First-principles data

formula, symmetry, system, method, volume [Å³/atom], experiment
LiPdBi2, P-3m1, -, r²SCAN+rVV10, 22.8, -
NaTi4Te8, R-3m, -, r²SCAN+rVV10, 29.5, -
Ca3La2Ag3BiF18, P3, -, PBE0, 13.9, -
La3PbN, Pm-3m, -, r²SCAN+rVV10, 26.6, -
Ba2CuGe2O7, P-421m, -, r2SCAN, 16.4, -
AgCuHgSiSe4, I-4, -, r2SCAN, 24.1, -
Ta4SiC2, Cmcm, -, r2SCAN, 13.4, -
BaSrNi2O6, P-6m2, spin polarization neglected, r2SCAN, 12.6, -
MnTi15S32, R-3m, -, r²SCANh, 19.6, -
Ni4InSb, Cmcm, -, r2SCAN, 14.0, -
BiNi2ScO6, R3, -, r²SCAN+U, 11.4, -
bismuth monotelluride, P-3m1, -, r²SCAN+D4, 35.3, volume = 33.94 Å³/atom (diffraction)
Pb4Bi, R-3m, -, r2SCAN, 31.3, -
Y16RhHf15O56, R-3m, -, r2SCAN, 12.9, -
BaGd2NiO5, Immm, -, r2SCAN, 14.1, volume = 14.07 Å³/atom (diffraction)
Mo2AlGe3, P1, -, r2SCAN, 14.9, -